Calculated properties

r2SCAN predicts that Ba3AsPO8 (R3m) (uniaxial strain ε = +3% along [0001]) has an a of 5.657 angstrom, a c of 21.80 angstrom, a density ρ of 5.325 g/cm³, a mean nearest-neighbour distance of 1.878 angstrom, a shortest O–X distance (X in the first shell) of 1.542 angstrom and a first-shell O bond distance (max.) of 1.704 angstrom.

PBEsol predicts that HfSnO4 (P-4m2) has an a of 3.558 angstrom, a c of 5.309 angstrom, a density ρ of 8.923 g/cm³ and a mean nearest-neighbour distance of 2.036 angstrom.

PBE+U predicts that Tl2Ti7Cr2O19 (C2/m) has an a of 12.67 angstrom, a b of 3.839 angstrom, a c of 16.08 angstrom and a lattice angle β of the conventional cell of 105.3 degrees.

LDA predicts that BaVSe3 (P6_3/mmc) (spin-paired calculation) has an a of 6.860 angstrom, a c of 5.605 angstrom, a density ρ of 6.182 g/cm³ and a mean nearest-neighbour distance of 2.657 angstrom. As measured, BaVSe3 (P63/mmc) has a = 6.999, c = 5.862 Å (diffraction).

PBE predicts that AlAs (aluminum arsenide) has an a of 5.732 angstrom, a density ρ of 3.593 g/cm³, a mean nearest-neighbour distance of 2.482 angstrom, a shortest Al–X distance (X in the first shell) of 2.482 angstrom and a first-shell Al bond distance (max.) of 2.482 angstrom. In the lab, AlAs (F-43m) shows a = 5.66 Å (zincblende, 291 K) and a density of 3.76 g/cm³ (cubic, 300 K).

PBE predicts that YAl3N4 (Cmmm) (+1.5% biaxial strain in the (001) plane) has an a of 6.233 angstrom, a b of 8.700 angstrom, a c of 3.061 angstrom, a density ρ of 4.520 g/cm³, a mean nearest-neighbour distance of 2.120 angstrom and a shortest Al–X distance (X in the first shell) of 2.050 angstrom.

PBEsol gives InGaSb2 (Cm) (+2.4% (100) biaxial strain) an a of 22.96 angstrom, a b of 4.572 angstrom, a c of 7.935 angstrom, a density ρ of 5.451 g/cm³, a mean nearest-neighbour distance of 2.715 angstrom and a shortest In–X distance (X in the first shell) of 2.807 angstrom.

PBEsol predicts that BaSrIrO4 (I4mm) (-1% (001) biaxial strain) has an a of 3.911 angstrom, a c of 13.04 angstrom, a density ρ of 8.012 g/cm³, a mean nearest-neighbour distance of 2.160 angstrom, a shortest Ba–X distance (X in the first shell) of 2.544 angstrom and a first-shell Ba bond distance (max.) of 2.860 angstrom.

PBEsol predicts that Cs6AuCuO2 (P-6m2) (-1% (0001) biaxial strain) has an a of 7.655 angstrom, a density ρ of 5.117 g/cm³, a mean nearest-neighbour distance of 2.969 angstrom, a shortest Cs–X distance (X in the first shell) of 2.754 angstrom and a first-shell Cs bond distance (max.) of 2.754 angstrom.

PBE gives Cd2SnSe2Te (P3m1) (at 3 GPa) an a of 4.158 angstrom, a c of 10.12 angstrom, a density ρ of 6.898 g/cm³, a mean nearest-neighbour distance of 2.892 angstrom, a shortest Sn–X distance (X in the first shell) of 2.962 angstrom and a first-shell Sn bond distance (max.) of 3.073 angstrom.

PBEsol gives Y4Al4Ge3Si (Amm2) (+1% biaxial strain in the (001) plane) an a of 11.54 angstrom, a b of 4.056 angstrom, a c of 10.22 angstrom, a density ρ of 4.925 g/cm³, a mean nearest-neighbour distance of 2.766 angstrom and a shortest Ge–X distance (X in the first shell) of 2.707 angstrom.

PBEsol gives SrPbSiGeO6 (Pmmm) an a of 3.766 angstrom, a b of 5.289 angstrom, a c of 5.300 angstrom, a density ρ of 7.731 g/cm³, a mean nearest-neighbour distance of 2.000 angstrom and a shortest O–X distance (X in the first shell) of 1.815 angstrom.

PBEsol gives HfZrN2 (P4/mmm) (pressure: 3 GPa) an a of 3.188 angstrom, a c of 4.504 angstrom, a density ρ of 10.80 g/cm³, a mean nearest-neighbour distance of 2.252 angstrom, a shortest Zr–X distance (X in the first shell) of 2.252 angstrom and a first-shell Zr bond distance (max.) of 2.254 angstrom.

PBE gives BiRuO3 (R3c) (+1% (0001) biaxial strain) an a of 5.853 angstrom, a c of 12.57 angstrom, a density ρ of 9.561 g/cm³, a mean nearest-neighbour distance of 2.139 angstrom, a shortest O–X distance (X in the first shell) of 2.074 angstrom and a first-shell O bond distance (max.) of 2.090 angstrom.

r2SCAN predicts that Li8IrO6 (R-3) (pressure: 2.5 GPa) has an a of 5.366 angstrom, a c of 14.79 angstrom, a density ρ of 4.644 g/cm³, a mean nearest-neighbour distance of 1.894 angstrom and a mean Ir-site bond distance (CN = 6) of 2.057 angstrom. Experiment gives Li8IrO6 (R-3) at ambient pressure a = 5.415, c = 15.058 Å (X-ray diffraction).

r2SCAN predicts that Hf2WSiC4 (P3m1) (pressure: 2 GPa) has an a of 3.364 angstrom, a c of 11.07 angstrom, a density ρ of 9.441 g/cm³, a mean nearest-neighbour distance of 1.996 angstrom, a shortest Si–X distance (X in the first shell) of 1.898 angstrom and a first-shell Si bond distance (max.) of 2.005 angstrom.

LDA gives MgZnSe2 (R3m) (+1.5% (0001) biaxial strain) an a of 4.101 angstrom, a c of 19.72 angstrom, a density ρ of 4.294 g/cm³, a mean nearest-neighbour distance of 2.460 angstrom, a shortest Mg–X distance (X in the first shell) of 2.522 angstrom and a first-shell Mg bond distance (max.) of 2.555 angstrom.

PBEsol predicts that Fe4Co (Fmmm) has an a of 2.784 angstrom, a b of 3.960 angstrom, a c of 19.79 angstrom, a density ρ of 8.596 g/cm³, a mean nearest-neighbour distance of 2.415 angstrom and a shortest Fe–X distance (X in the first shell) of 2.411 angstrom.

PBE+U predicts that MnCo2Cr2O8 (C2/m) has an a of 9.537 angstrom, a b of 5.814 angstrom, a c of 5.055 angstrom and a lattice angle β of the conventional cell of 97.90 degrees.

PBEsol predicts that chalcopyrite CuTlSe2 (-0.75% (110) biaxial strain) has an a of 5.845 angstrom, a c of 11.70 angstrom, a density ρ of 7.080 g/cm³, a mean nearest-neighbour distance of 2.460 angstrom, a shortest Tl–X distance (X in the first shell) of 2.702 angstrom and a first-shell Tl bond distance (max.) of 2.707 angstrom. Measurements on unstrained CuTlSe2 (chalcopyrite, I-42d) find a = 5.844, c = 11.65 Å (298 K, low-temperature form). Measurements on unstrained CuTlSe2 (chalcopyrite, L.T., I-42d) find a density of 7.11 g/cm³.

PBE+U predicts that K2CaNiF6 (P4/mmm) has an a of 4.306 angstrom and a c of 8.466 angstrom.

rev-vdW-DF2 predicts that GeC (germanium carbide) (Imm2) has an a of 2.715 angstrom, a b of 3.170 angstrom, a c of 19.80 angstrom, a density ρ of 4.948 g/cm³ and a mean nearest-neighbour distance of 1.852 angstrom.

PBE predicts that Cr3Ga9C5 (Amm2) has an a of 3.235 angstrom, a b of 14.65 angstrom and a c of 9.867 angstrom.

PBE+D3(BJ) predicts that In8Te3Se3S2 (P3m1) (uniaxial strain ε = -1.2% along [1-100]) has an a of 4.076 angstrom, a c of 33.83 angstrom, a density ρ of 5.427 g/cm³, a mean nearest-neighbour distance of 2.697 angstrom, a shortest S–X distance (X in the first shell) of 2.581 angstrom and a first-shell S bond distance (max.) of 2.593 angstrom.

r2SCAN gives GeSi3 (C2/m) (pressure: 4 GPa) an a of 12.71 angstrom, a b of 3.834 angstrom, a c of 6.632 angstrom, a density ρ of 3.276 g/cm³, a mean nearest-neighbour distance of 2.331 angstrom and a shortest Ge–X distance (X in the first shell) of 2.355 angstrom.

PBEsol gives cubic Laves phase lanthanum dialuminide an a of 8.062 angstrom, a density ρ of 4.889 g/cm³, a mean nearest-neighbour distance of 3.014 angstrom, a shortest La–X distance (X in the first shell) of 3.342 angstrom and a first-shell La bond distance (max.) of 3.491 angstrom. Experimentally, it has a = 8.13 Å (MgCu2 type) and a density of 4.74 g/cm³ (X-ray density).

PBE predicts that ScNbH2 (Pmmm) (uniaxial strain ε = +0.8% along [100]) has an a of 3.093 angstrom, a b of 3.086 angstrom, a c of 4.905 angstrom, a density ρ of 4.962 g/cm³, a mean nearest-neighbour distance of 1.952 angstrom and a shortest Nb–X distance (X in the first shell) of 1.931 angstrom.

PBEsol gives Mg4CuO5 (I4/mmm) an a of 2.973 angstrom, a c of 21.03 angstrom, a density ρ of 4.302 g/cm³ and a mean nearest-neighbour distance of 2.091 angstrom.

LDA predicts that Si2GeSn (P3m1) (uniaxial strain ε = +3% along [11-20]) has an a of 4.032 angstrom, a c of 13.28 angstrom, a density ρ of 4.309 g/cm³, a mean nearest-neighbour distance of 2.427 angstrom, a shortest Ge–X distance (X in the first shell) of 2.372 angstrom and a first-shell Ge bond distance (max.) of 2.632 angstrom.

PBEsol predicts that CsAuSe (Cmcm) (+1.5% biaxial strain in the (001) plane) has an a of 7.246 angstrom, a b of 8.743 angstrom, a c of 6.825 angstrom, a density ρ of 6.281 g/cm³, a mean nearest-neighbour distance of 2.819 angstrom and a shortest Se–X distance (X in the first shell) of 2.423 angstrom. Experiment gives CsAuSe (Cmcm) a = 7.165, b = 8.625, c = 6.862 Å (diffraction, on the paper's own axes).

LDA predicts that BaSrTi2O6 (BST50) (P4/mmm) (+0.75% (001) biaxial strain) has an a of 5.571 angstrom, a c of 3.885 angstrom, a density ρ of 5.739 g/cm³, a mean nearest-neighbour distance of 2.118 angstrom, a shortest Sr–X distance (X in the first shell) of 2.742 angstrom and a first-shell Sr bond distance (max.) of 2.785 angstrom.

PBE+D3(BJ) predicts that AgAlNCl (R3m) has an a of 3.804 angstrom, a c of 18.55 angstrom, a density ρ of 3.950 g/cm³ and a mean nearest-neighbour distance of 2.065 angstrom.